Simulation summary

Calculations on O12 Ti1 V4 [P2_13] with r²SCAN+U yield a calculated least direct gap of 2.07 eV.
Calculations on Cu31 O48 Y1 [R3] with r²SCAN+U yield an energy of formation of -0.57 eV per atom.
Calculations on Au2 Hf1 N2 Ta1 Ti2 [P2_1/m] with DFT-r2SCAN yield a bulk modulus of 191 GPa.
Calculations on Cu1 Mg4 O5 [I4/m] with r²SCAN+U yield a bulk modulus of 164 GPa.
Calculations on Ca2 Ge4 O9 [P-1] with DFT-r2SCAN yield a volume of 14.1 Å³ per atom.
Calculations on La1 N2 Y1 [Pna2_1] with DFT-r2SCAN yield a shear modulus of 27 GPa and a Young's modulus of 75 GPa.
With DFT-HSE06, we obtain for Ba2 Cl2 Te1 [I4/mmm] a calculated band gap of 3.16 eV.
Calculations on Ge1 Mg2 P4 Sn1 [Pc] with r²SCAN+rVV10 yield a shear modulus of 31 GPa and a Young's modulus of 81 GPa.
With DFT-r2SCAN, we obtain for the (110) face of Cu1 Ni1 S4 Zn2 [I-42m] a surface energy of 0.60 J/m².
With DFT-r2SCAN, we obtain for the (010) face of monticellite (CaMgSiO4) an ionization potential of 3.95 eV.
With DFT-r2SCAN, we obtain for the (11-21) surface of YCo5 [P6/mmm] a surface energy of 2.03 J/m².
With r²SCAN+rVV10, we obtain for the (112) surface of K4SnSe4 [P-421c] a surface energy of 0.33 J/m².
Calculations on Br6 Ca3 O1 [P-3] with r²SCAN+rVV10 yield a volume of 29.9 Å³ per atom.
With DFT-HSE06, we obtain for As4 Cs2 In2 K2 Mg1 [Pban] a calculated band gap of 1.58 eV.
Calculations on Ge1 Hf2 O5 [P2_1/c] with DFT-HSE06 yield a volume of 12.8 Å³ per atom.
Calculations on F6 Li1 Na1 Rb1 Tl1 [C2/c] with DFT-HSE06 yield a calculated least direct gap of 5.61 eV and a calculated band gap with spin-orbit coupling of 5.59 eV.
With DFT-r2SCAN, we obtain for Cu3 Sb4 Th3 [I-43d] a shear modulus of 31 GPa and a Young's modulus of 83 GPa.
Calculations on the (102) face of Cu1 Ga2 Li4 S8 Sb1 [P-42m] with r²SCAN+rVV10 yield a surface energy of 0.71 J/m².
Calculations on O1 Pb1 [Ibam] with G0W0 from r²SCAN (with r²SCAN's spin-orbit coupling added) yield a calculated least direct gap by G0W0 with spin-orbit coupling of 3.44 eV and a calculated excess of the least direct gap over the band gap by G0W0 with spin-orbit coupling of 0.42 eV.
With DFT-r2SCAN, we obtain for Ba8 Hf3 O24 Ta4 [P-3m1] an energy of formation of -3.45 eV per atom.
With DFT-r2SCAN, we obtain for HoNi4In [Cmmm] a volume of 14.8 Å³ per atom.
Calculations on the (11-26) face of Ag2 As4 Ca1 Si6 Y7 [R3m] with DFT-r2SCAN yield a surface energy of 1.20 J/m².
With DFT-HSE06, we obtain for Ba12 F7 H5 I12 [P222] a volume of 29.4 Å³ per atom.
Calculations on Ge1 N2 Zn1 [P-62m] with DFT-r2SCAN yield a volume of 13.7 Å³ per atom. Experiment gives Ge1 N2 Zn1 (Pna21) a volume of 11.40 Å³/atom (diffraction).
With DFT-r2SCAN, we obtain for Ta1 W4 [I4/m] a shear modulus of 136 GPa and a Young's modulus of 354 GPa. Measurements on Ta0.2W0.8 (alloy, Im-3m) find a Young's modulus of 321 GPa (polycrystal, powder metallurgy, read from smoothed curve).
With DFT-r2SCAN, we obtain for Au4 Cu6 Pt8 Ru9 [Cm] a shear modulus of 70 GPa and a Young's modulus of 192 GPa.
Calculations on Mg1 Pd1 Te1 [F-43m] with r²SCAN+rVV10 yield an energy of formation of -0.73 eV per atom.
Calculations on Cu4 Li1 Sb1 [F-43m] with DFT-PBEsol yield a net moment of 0.00 μB per atom.
With DFT-r2SCAN, we obtain for Pd1 Pt1 Si1 [I-4m2] a calculated band gap of 0.00 eV.
Calculations on Ni6 Rh1 Zr2 [C2/m] with DFT-r2SCAN yield a density of 8.92 g/cm³, an energy above competing phases of 39 meV/atom, a cohesive energy of 5.38 eV/atom and a states at Fermi level of 0.91 per eV per atom.
With DFT-r2SCAN, we obtain for Li8 Mg1 [I4/mmm] a volume of 20.8 Å³ per atom.
With DFT-r2SCAN, we obtain for C2 Co2 Th1 [I4/mmm] a volume of 11.8 Å³ per atom.